## Zn3Ta2O8 (space group C2/c)
r²SCAN shifted to the HSE06 gap results
optical absorption edge at 1 μm⁻¹ (direct transitions only): 5.62 eV
calculated blueshift of the absorption onset from the bandgap: 0.15 eV
optical absorption edge at 10 μm⁻¹ (direct transitions only): 5.82 eV
coefficient of direct absorption for 589 nm light: 0.00 per μm
maximum theoretical PV efficiency for a 0.5-micrometer-thick absorber (direct absorption only): 0.0 %

## Ca<sub>2</sub>TeF<sub>2</sub> (space group I4/mmm, #139)
r2SCAN results
VB1–VB2 splitting: 1.68 eV

## FeNi<sub>2</sub>Zn (space group I4/mmm, #139)
r2SCAN results
ρ × λ (worst axis): 12.6 ×10⁻¹⁶ Ω m²
current spin polarization: 81 %

## FeMo<sub>2</sub>Te<sub>4</sub> (space group P1, #1)
r²SCAN+rVV10 results
magnetisation μ<sub>0M</sub>: 0.002 T
P(E<sub>F</sub>): 14 %

## CoRuZnSn (space group F-43m, #216)
r2SCAN results
bulk modulus: 163 GPa

## CaHf(BO<sub>3</sub>)<sub>2</sub> (space group R-3, #148)
r2SCAN results
stiffness matrix element C<sub>15</sub>: -9.5 GPa

## IrAgZn4 (space group C2/m)
r2SCAN results
stiffness matrix element C<sub>44</sub>: 59.2 GPa
stiffness matrix element C<sub>55</sub>: 44.5 GPa
stiffness matrix element C<sub>66</sub>: 59.6 GPa
stiffness matrix element C<sub>15</sub>: -22.4 GPa
stiffness matrix element C<sub>25</sub>: -6.0 GPa
stiffness matrix element C<sub>35</sub>: 33.9 GPa

## CaCu<sub>4</sub>As<sub>2</sub> (space group R-3m, #166)
r2SCAN results
imaginary part of the interband dielectric function at 0.5 eV: 14
imaginary part of the interband dielectric function at 0.75 eV: 4.5
imaginary part of the interband dielectric function at 1 eV: 2.5
imaginary part of the interband dielectric function at 1.25 eV: 3.7
imaginary part of the interband dielectric function at 1.5 eV: 12
imaginary part of the interband dielectric function at 2 eV: 21

## Ba2AgAu4Sn3 (space group P-4m2)
r2SCAN results
plasma frequency: 4.11 eV
r.m.s. Fermi speed: 6.40 ×10⁵ m/s
product of electrical resistivity ρ and carrier mean free path λ: 20.1 ×10⁻¹⁶ Ω m²
smallest principal plasma frequency: 2.92 eV
plasma frequency along the direction where it is highest: 4.59 eV
best-axis ρλ: 15.9 ×10⁻¹⁶ Ω m²

## KTl<sub>2</sub>In<sub>3</sub>Cl<sub>6</sub> (space group C2/m, #12)
r²SCAN+rVV10 results
In 5s-band center vs. VBM (occupied states): -2.27 eV
per-atom electron population of the occupied In(5p) states: 0.8
per-atom electron population of the occupied Cl(3p) states: 5.5
Cl 3p-band center vs. VBM (occupied states): -2.77 eV

## Y<sub>2</sub>Cu<sub>3</sub>AuGe<sub>4</sub> (space group P-4m2, #115)
r2SCAN results
absorption cross section per unit volume of a small sphere in water from 400 to 700 nm: 15 μm²/μm³
absorption cross section per unit volume of a small sphere in water from 700 to 1350 nm: 6.0 μm²/μm³

## Rb<sub>2</sub>Hg<sub>2</sub>PdCl<sub>8</sub> (space group C2/m, #12)
HSE06 results
calculated minimum direct band gap: 3.31 eV
calculated band gap in the presence of spin-orbit coupling: 3.24 eV
calculated E<sub>g</sub>^dir (with SOC): 3.27 eV

## Li11Nb12O36 (space group P1)
HSE06 results
calculated electronic band gap: 2.4 eV

## GaTa<sub>2</sub>F<sub>11</sub> (space group Ibam, #72)
r2SCAN results
V/N: 17 A^3/atom

## PdTe (space group R-3m, #166)
r²SCAN+rVV10 results
remark: metallic, and in good metals electrons carry most of the heat
bulk/shear modulus ratio: 3.71
longitudinal elastic wave velocity (v<sub>l</sub>): 3.14 km s⁻¹
transverse speed of sound: 1.40 km s⁻¹
average acoustic velocity: 1.58 km s⁻¹
Debye temperature θ<sub>D</sub>: 166 K
κ<sub>L</sub>,min: 0.41 W/m·K
observed: PdTe (NiAs-type hexagonal, P63/mmc): Debye temperature 213 K (single crystal, calorimetric, low-temperature specific heat)

## MoOF (space group C2/m)
r²SCAN+U+rVV10 results
stiffness matrix element C<sub>46</sub>: -41.4 GPa

## Ti<sub>8</sub>C<sub>5</sub>O<sub>3</sub> (space group R-3m, #166)
r2SCAN results
stiffness matrix element C<sub>11</sub>: 479 GPa
stiffness matrix element C<sub>12</sub>: 138 GPa
stiffness matrix element C<sub>13</sub>: 136 GPa
stiffness matrix element C<sub>33</sub>: 467 GPa
stiffness matrix element C<sub>44</sub>: 175 GPa
stiffness matrix element C<sub>14</sub>: -5.0 GPa

## Sc<sub>3</sub>Cu<sub>2</sub>In (space group P4/mmm, #123)
r2SCAN results
ΔH<sub>f</sub>: -0.4 eV per atom

## C2H8N2O3Pt (space group P212121)
r²SCAN+rVV10 results
E<sub>hull</sub>: 135 meV atom⁻¹
cohesive energy of the solid: 4.22 eV per atom
density: 3.66 g/cm³
E<sub>form</sub> (SOC): -0.567 eV per atom

## KNa<sub>2</sub>AgBr<sub>4</sub> (space group Cmcm, #63)
r²SCAN+rVV10 results
absolute value of eQV_zz/h at the sodium nucleus: 1.06 MHz
highest-frequency Na NQR line: 0.540 MHz
main component V<sub>zz</sub> of the EFG tensor at Ag: -1.66 ×10²¹ V/m²
η<sub>Q</sub>(Ag): 0.26

## Ba4RuIr2O10 (space group Cmc21)
r2SCAN results
VB effective density of states at 300 K: 3.3e+20 cm^-3
spacing between the uppermost valence band and the next one of like spin: 0.00 eV
energy separation between the spin-up and spin-down valence-band maxima: 0.07 eV

## Y2CoRhB2N2 (space group P-4m2)
r2SCAN results
per-atom electron population of the occupied B(2p) states: 2.2
normalized first moment of the occupied B 2p projected density of states about E<sub>F</sub>: -4.48 eV
per-atom electron population of the occupied N(2p) states: 4.1
normalized first moment of the occupied N 2p projected density of states about E<sub>F</sub>: -4.52 eV

## LaYRh4Si4 (space group P4/mmm)
r2SCAN results
imaginary part of the interband dielectric function at 0.5 eV: 54
imaginary part of the interband dielectric function at 0.75 eV: 42
imaginary part of the interband dielectric function at 1 eV: 33
imaginary part of the interband dielectric function at 1.25 eV: 23
imaginary part of the interband dielectric function at 1.5 eV: 20
imaginary part of the interband dielectric function at 2 eV: 15

## HfZrGa<sub>2</sub> (space group I4<sub>1</sub>md, #109)
r2SCAN results
bulk modulus: 128 GPa

## Rb<sub>3</sub>CePu<sub>2</sub>Te<sub>6</sub> (space group C2/m, #12)
r²SCAN+rVV10 results
closest Pu–Te contact distance: 3.17 angstrom
closest Ce–Te contact distance: 3.20 angstrom
closest Rb–Te contact distance: 3.62 angstrom

## LaPd<sub>2</sub>Sb (space group R-3m, #166)
r2SCAN results
mean Bader basin volume V<sub>Bader</sub> of La: 22.0 Å3
mean Bader basin volume V<sub>Bader</sub> of Pd: 21.1 Å3
mean Bader basin volume V<sub>Bader</sub> of Sb: 25.6 Å3

## Ba<sub>2</sub>SnGeSe<sub>5</sub> (space group Cmc2<sub>1</sub>, #36)
HSE06 results
calculated electronic band gap: 0.0 eV

## C20H20Cl2MnN4O2 (space group P-1)
r²SCAN+rVV10 results
net spin moment: 0.0 μB/atom

## MgCdBr<sub>4</sub> (space group R-3m, #166)
r²SCAN+rVV10 results
E<sub>hull</sub>: 5 meV atom⁻¹
cohesive energy of the solid: 2.89 eV per atom
density: 4.56 g/cm³

## HfTiRh<sub>2</sub>Bi<sub>2</sub> (space group Pm, #6)
r2SCAN results
bulk modulus: 137 GPa

## Zr2Cu2Ga3 (space group Cmcm)
r2SCAN results
calculated electronic band gap: 0.0 eV

## C12H11Br2CuN3 (space group P21)
r²SCAN+rVV10 results
stiffness matrix element C<sub>46</sub>: -0.4 GPa